{"compound": "rhombohedral ordered In0.2Ga0.2Al0.6As (11-20)", "space_group": "#160", "system": "film thickness 4.1 Å", "method": "LDA", "calculated band gap [eV]": 1.7}
{"compound": "rhombohedral MnLiS2 (11-20)", "space_group": "#166", "system": "film thickness 3.5 Å", "method": "PBE", "remark": "not the ground state", "calculated band gap [eV]": 0.0}
{"compound": "Ti2HfCN2", "space_group": "Immm", "system": "(001) surface, 13.9 Å film", "method": "PBEsol", "calculated band gap [eV]": 0.0}
{"compound": "trigonal Te", "space_group": "P3121", "system": "(10-11) surface, 12.6 Å film", "method": "HSE03", "remark": "doubtful: the step to a band edge, which was taken from another method's bands, may not hold here", "calculated band gap [eV]": 0.0, "observed": "bulk Te (P3221): band gap = 0.33 eV (single crystal, 10 K, absorption edge fitted with exciton theory)"}
{"compound": "tetragonal ordered Mg0.6Zn0.4O", "space_group": "#139", "method": "B3LYP", "calculated band gap [eV]": 4.5}
{"compound": "In2S2Se", "space_group": "C2", "system": "(100) surface, 4.9 Å film", "method": "PBE", "calculated band gap [eV]": 0.8}
{"compound": "Ge (germanium)", "method": "r²SCAN+rVV10", "calculated band gap [eV]": 0.0}
{"compound": "monoclinic hafnium oxide", "space_group": "#14", "method": "WC", "calculated band gap [eV]": 4.0, "observed": "band gap = 5.8 eV (monoclinic)"}
{"compound": "monoclinic SnTiSe2Te2", "space_group": "#6", "method": "rev-vdW-DF2", "calculated band gap [eV]": 0.0}
{"compound": "Li2SnN2", "space_group": "P-3m1", "system": "(11-20) surface, 6.5 Å film", "method": "HSE06", "calculated band gap [eV]": 1.9}
{"compound": "orthorhombic Mo2W (001)", "space_group": "#69", "system": "film thickness 20.0 Å", "method": "PBE", "calculated band gap [eV]": 0.0}
{"compound": "3C-SiC", "space_group": "F-43m", "system": "(110) surface, 10.9 Å film, hydrogen-capped", "method": "optB88-vdW", "calculated band gap [eV]": 2.1, "observed": "bulk SiC (3C, F-43m): band gap = 2.3 eV (indirect)"}
{"compound": "trigonal ordered Ga0.5Al0.5As (11-20)", "space_group": "#156", "system": "film thickness 8.0 Å", "method": "HSE06@PBE", "calculated band gap [eV]": 2.1}
{"compound": "rhombohedral BiSnSbS4", "space_group": "#160", "system": "nanosheet, 2L", "method": "PBE0@PBE", "calculated band gap [eV]": 1.6}
{"compound": "tetragonal GeSc2S4 (100)", "space_group": "#119", "system": "film thickness 5.2 Å", "method": "LDA", "calculated band gap [eV]": 0.9}
{"compound": "Si (silicon)", "system": "(111) surface plane, 9.4-Å-thick slab passivated with hydrogen", "method": "HSE06@PBE", "calculated band gap [eV]": 1.7, "observed": "bulk Si (diamond, Fd-3m): band gap = 1.11 eV (298 K)"}